Simulation summary

When CuAu6Ga2 [P-62m] is calculated with DFT (r2SCAN), the density ρ is 15.51 g cm⁻³, the formation energy with respect to competing phases is 44 meV atom⁻¹, the cohesive energy is 3.42 eV atom⁻¹ and the N(E_F) is 0.20 per eV per atom.
When Li4WO5 [I4] is calculated with hybrid DFT (HSE06), the calculated E_g is 4.77 eV. As measured, Li4WO5 (P-1) has a band gap of 4.12 eV (powder, UV-Vis diffuse reflectance).
When a neutral N-site vacancy in CrZr15O6N18 [R3] is calculated with DFT (r2SCAN), the change in net spin moment caused by a single vacancy is 1 Bohr magnetons.
When Zr15WO9N16 [R3] is calculated with r2SCAN, at 300 K with vibrations, the V(300 K) from r2SCAN with phonon contributions is 12.84 Å³/atom.
When Sr3Nb4O12 [Im-3] is calculated with DFT (r2SCAN), the atomic volume is 13.4 Å³/atom.
When LiMg2GaTe4 [I-4] is calculated with r2SCAN+rVV10, the ΔH_f is -0.86 eV atom⁻¹.
When BiAuO2 [P2/c] is calculated with DFT (r2SCAN), the magnetic moment is 0.00 μB/atom.
We ran hybrid DFT (HSE06) on rutile TiO2 [P42/mnm] and found that its calculated E_g is 3.38 eV. In the lab, TiO2 (P42/mnm) shows a band gap of 3.03 eV (rutile, direct forbidden).